Computed values

According to GGA-PBE, Fe2Co2Ni in #160 (-1.5% biaxial strain in the (0001) plane) has a lattice constant a of 2.471 Å, a lattice constant c of 31.30 Å, a density of 8.674 g/cm³, a mean distance to the nearest neighbour of 2.465 Å, a shortest distance from Fe to its first shell of neighbours of 2.471 Å and a longest distance from Fe to its first shell of neighbours of 2.602 Å.

At the GGA-PBE level, zircon-type GdVO4 (-1% biaxial strain in the (110) plane) shows a lattice constant a of 7.293 Å, a lattice constant c of 6.314 Å, a density of 5.386 g/cm³, a mean distance to the nearest neighbour of 1.829 Å, a shortest distance from V to its first shell of neighbours of 1.721 Å and a longest distance from V to its first shell of neighbours of 1.721 Å. In experiments on unstrained GdVO4 (I41/amd), a = 7.19, c = 6.33 Å (diffraction). In experiments on unstrained GdVO4 (zircon, I41/amd), the density is 5.48 g/cm³ (single crystal).

At the PBE+D3(BJ) level, Ga6SeS5 in #8 (+3% biaxial strain in the (100) plane) shows a lattice constant a of 15.71 Å, a lattice constant b of 3.756 Å, a lattice constant c of 11.79 Å, a density of 3.938 g/cm³, a mean distance to the nearest neighbour of 2.374 Å and a shortest distance from Ga to its first shell of neighbours of 2.352 Å.

At the r²SCAN level, La4LuSc3O12 in #2 (+2% uniaxial strain along [001]) shows a lattice constant a of 5.683 Å, a lattice constant b of 5.835 Å, a lattice constant c of 8.346 Å, a density of 6.344 g/cm³, a mean distance to the nearest neighbour of 2.171 Å and a shortest distance from La to its first shell of neighbours of 2.377 Å.

According to PBE+D3(BJ), ZrSnSSe3 in #156 (+2% biaxial strain in the (0001) plane) has a lattice constant a of 3.834 Å, a lattice constant c of 11.83 Å, a density of 5.280 g/cm³, a mean distance to the nearest neighbour of 2.679 Å, a shortest distance from Se to its first shell of neighbours of 2.726 Å and a longest distance from Se to its first shell of neighbours of 2.728 Å.

At the GGA-PBEsol level, HgMg3S4 in Pm (at 4.5 GPa) shows a lattice constant a of 6.390 Å, a lattice constant b of 3.989 Å, a lattice constant c of 6.817 Å, a density of 3.840 g/cm³, a mean distance to the nearest neighbour of 2.401 Å and a mean distance from the Mg site to its 4 nearest neighbours of 2.393 Å.

According to GGA-PBEsol, MnVCS in P3m1 (+2.4% biaxial strain in the (0001) plane) has a lattice constant a of 2.996 Å, a lattice constant c of 11.22 Å, a density of 5.708 g/cm³, a mean distance to the nearest neighbour of 2.169 Å, a shortest distance from C to its first shell of neighbours of 2.074 Å and a longest distance from C to its first shell of neighbours of 2.151 Å.

According to r²SCAN, ZrWSn2Se4S4 in #12 (-0.75% biaxial strain in the (100) plane) has a lattice constant a of 12.94 Å, a lattice constant b of 7.705 Å, a lattice constant c of 7.183 Å, a density of 5.267 g/cm³, a mean distance to the nearest neighbour of 2.539 Å and a shortest distance from Zr to its first shell of neighbours of 2.578 Å.

At the DFT-LDA level, TaNbRu6 in P4/mmm (-0.8% biaxial strain in the (001) plane) shows a lattice constant a of 3.791 Å, a lattice constant c of 7.714 Å, a density of 13.18 g/cm³, a mean distance to the nearest neighbour of 2.681 Å, a shortest distance from Nb to its first shell of neighbours of 2.681 Å and a longest distance from Nb to its first shell of neighbours of 2.704 Å.

According to GGA-PBEsol, Cu7Zn in #10 has a lattice constant a of 4.391 Å, a lattice constant b of 2.544 Å, a lattice constant c of 8.408 Å, a density of 9.168 g/cm³, a mean distance to the nearest neighbour of 2.521 Å and a β of the conventional cell of 100.3 °.

At the GGA-PBE level, HfTiO4 in P21212 (-1% biaxial strain in the (001) plane) shows a lattice constant a of 4.685 Å, a lattice constant b of 5.063 Å, a lattice constant c of 5.737 Å, a density of 7.087 g/cm³, a mean distance to the nearest neighbour of 1.958 Å and a shortest distance from O to its first shell of neighbours of 1.899 Å. When unstrained HfTiO4 (Pbcn) is measured, the density is 7.21 g/cm³.

According to rev-vdW-DF2, GeSb2S2Te2 in #160 (+1% biaxial strain in the (0001) plane) has a lattice constant a of 4.115 Å, a lattice constant c of 39.00 Å, a density of 5.535 g/cm³, a mean distance to the nearest neighbour of 2.843 Å, a shortest distance from Te to its first shell of neighbours of 2.965 Å and a longest distance from Te to its first shell of neighbours of 3.285 Å.

According to GGA-PBEsol, InGaO3 in #161 (+3% biaxial strain in the (0001) plane) has a lattice constant a of 5.425 Å, a lattice constant c of 13.46 Å, a density of 6.750 g/cm³, a mean distance to the nearest neighbour of 2.008 Å, a shortest distance from O to its first shell of neighbours of 1.972 Å and a longest distance from O to its first shell of neighbours of 2.274 Å.

At the rev-vdW-DF2 level, WMoSTe3 in #156 (+2.4% biaxial strain in the (0001) plane) shows a lattice constant a of 3.523 Å, a lattice constant c of 13.44 Å, a density of 7.986 g/cm³, a mean distance to the nearest neighbour of 2.651 Å, a shortest distance from Mo to its first shell of neighbours of 2.479 Å and a longest distance from Mo to its first shell of neighbours of 2.748 Å.

At the GGA-PBEsol level, GeSb2Se4 in #119 (at 8 GPa) shows a lattice constant a of 5.463 Å, a lattice constant c of 10.68 Å, a density of 6.588 g/cm³, a mean distance to the nearest neighbour of 2.680 Å, a shortest distance from Sb to its first shell of neighbours of 2.730 Å and a longest distance from Sb to its first shell of neighbours of 2.841 Å.

According to GGA-PBE, Sn2GaTaO6 in P4/mmm has a lattice constant a of 3.996 Å, a lattice constant c of 8.021 Å, a density of 7.572 g/cm³ and a mean distance to the nearest neighbour of 2.123 Å.

At the GGA-PBEsol level, MgSiPAs in #160 (-1.5% biaxial strain in the (0001) plane) shows a lattice constant a of 3.836 Å, a lattice constant c of 20.45 Å, a density of 3.026 g/cm³, a mean distance to the nearest neighbour of 2.339 Å, a shortest distance from P to its first shell of neighbours of 2.381 Å and a longest distance from P to its first shell of neighbours of 2.578 Å.

According to PBE+D3(BJ), TiWS3Se in #156 (-0.75% biaxial strain in the (0001) plane) has a lattice constant a of 3.231 Å, a lattice constant c of 12.05 Å, a density of 6.204 g/cm³, a mean distance to the nearest neighbour of 2.429 Å, a shortest distance from Ti to its first shell of neighbours of 2.404 Å and a longest distance from Ti to its first shell of neighbours of 2.410 Å.

At the GGA-PBE level, PtNiCu6 in #123 (+1.5% biaxial strain in the (001) plane) shows a lattice constant a of 3.737 Å, a lattice constant c of 7.111 Å, a density of 10.62 g/cm³, a mean distance to the nearest neighbour of 2.553 Å, a shortest distance from Cu to its first shell of neighbours of 2.527 Å and a longest distance from Cu to its first shell of neighbours of 2.642 Å.

According to DFT-LDA, Mn2Al2PbSi in P4mm (spins ferromagnetic) has a lattice constant a of 3.966 Å, a lattice constant c of 5.867 Å, a density of 7.183 g/cm³ and a mean distance to the nearest neighbour of 2.494 Å.

At the GGA-PBE level, NiFe in #12 shows a lattice constant a of 8.333 Å, a lattice constant b of 2.523 Å, a lattice constant c of 4.389 Å, a density of 8.375 g/cm³, a mean distance to the nearest neighbour of 2.461 Å and a β of the conventional cell of 100.1 °. In the lab, NiFe (tetrataenite, P4/mmm) shows a density of 8.28 g/cm³.

At the GGA-PBEsol level, Mo3Ru3P2 in #6 (at 4 GPa) shows a lattice constant a of 5.018 Å, a lattice constant b of 2.941 Å, a lattice constant c of 7.488 Å, a density of 9.811 g/cm³, a mean distance to the nearest neighbour of 2.417 Å and a shortest distance from Ru to its first shell of neighbours of 2.298 Å.

At the GGA-PBEsol level, rhombohedral Sb (+1% biaxial strain in the (0001) plane) shows a lattice constant a of 4.368 Å, a lattice constant c of 10.92 Å, a density of 6.722 g/cm³, a mean distance to the nearest neighbour of 2.944 Å, a shortest distance from Sb to its first shell of neighbours of 2.944 Å and a longest distance from Sb to its first shell of neighbours of 3.295 Å. When unstrained Sb (R-3m) is measured, a = 4.31, c = 11.279 Å (powder, 298 K). When unstrained Sb (grey, R-3m) is measured, the density is 6.68 g/cm³ (293 K).

According to GGA-PBE, scheelite-type SrMoO4 in I41/a (+2% uniaxial strain along [001]) has a lattice constant a of 5.442 Å, a lattice constant c of 12.44 Å, a density of 4.463 g/cm³, a mean distance to the nearest neighbour of 1.929 Å, a shortest distance from Mo to its first shell of neighbours of 1.786 Å and a longest distance from Mo to its first shell of neighbours of 1.786 Å. Experimentally, unstrained SrMoO4 (I41/a) has a density of 4.662 g/cm³ (298 K). Experimentally, unstrained SrMoO4 (scheelite, I41/a) has a = 5.36, c = 11.94 Å.

At the GGA-PBE level, 2H-Ge shows a lattice constant a of 4.064 Å, a lattice constant c of 6.699 Å, a density of 5.034 g/cm³, a mean distance to the nearest neighbour of 2.493 Å, a shortest distance from Ge to its first shell of neighbours of 2.493 Å and a longest distance from Ge to its first shell of neighbours of 2.507 Å. When Ge (P63/mmc) is measured, a = 3.986, c = 6.577 Å (nanostructure, synchrotron X-ray diffraction). When Ge (α, Fd-3m) is measured, the density is 5.32 g/cm³.

According to GGA-PBEsol, In2GeHfO7 in Cm (+3% biaxial strain in the (001) plane) has a lattice constant a of 6.881 Å, a lattice constant b of 9.176 Å, a lattice constant c of 5.146 Å, a density of 6.207 g/cm³, a mean distance to the nearest neighbour of 1.897 Å and a shortest distance from Ge to its first shell of neighbours of 1.745 Å.

At the r²SCAN level, ellisite (Tl3AsS3) (at 2 GPa) shows a lattice constant a of 9.466 Å, a lattice constant c of 6.925 Å, a density of 7.270 g/cm³, a mean distance to the nearest neighbour of 2.582 Å, a shortest distance from S to its first shell of neighbours of 2.250 Å and a longest distance from S to its first shell of neighbours of 2.250 Å. When Tl3AsS3 (R3m) at ambient pressure is measured, a = 9.571, c = 6.989 Å (single crystal, single-crystal diffraction). When Tl3AsS3 (ellisite, R3m) at ambient pressure is measured, the density is 7.1 g/cm³ (synthetic).

According to GGA-PBEsol, ZrNb2MoN4 in #164 has a lattice constant a of 2.927 Å, a lattice constant c of 11.59 Å, a density of 8.281 g/cm³, a mean distance to the nearest neighbour of 2.198 Å, a shortest distance from Zr to its first shell of neighbours of 2.307 Å and a longest distance from Zr to its first shell of neighbours of 2.307 Å.

At the PBE+D3(BJ) level, Zr2TiSnS8 in #10 (-0.75% uniaxial strain along [100]) shows a lattice constant a of 6.218 Å, a lattice constant b of 3.583 Å, a lattice constant c of 11.31 Å, a density of 3.990 g/cm³, a mean distance to the nearest neighbour of 2.510 Å and a shortest distance from Ti to its first shell of neighbours of 2.455 Å.

According to GGA-PBE, ScIn2AlO6 in #8 (-1% uniaxial strain along [100]) has a lattice constant a of 12.98 Å, a lattice constant b of 3.278 Å, a lattice constant c of 6.275 Å, a density of 5.065 g/cm³, a mean distance to the nearest neighbour of 1.956 Å and a shortest distance from In to its first shell of neighbours of 2.006 Å.

According to GGA-PBE, AgCuAl2 in #160 (+2% biaxial strain in the (11-20) plane) has a lattice constant a of 2.917 Å, a lattice constant c of 26.46 Å, a density of 5.870 g/cm³, a mean distance to the nearest neighbour of 2.684 Å, a shortest distance from Cu to its first shell of neighbours of 2.567 Å and a longest distance from Cu to its first shell of neighbours of 2.917 Å.

At the GGA-PBE level, RhPd2 in #12 shows a lattice constant a of 14.28 Å, a lattice constant b of 2.774 Å, a lattice constant c of 4.775 Å, a density of 11.76 g/cm³, a mean distance to the nearest neighbour of 2.709 Å and a β of the conventional cell of 109.4 °.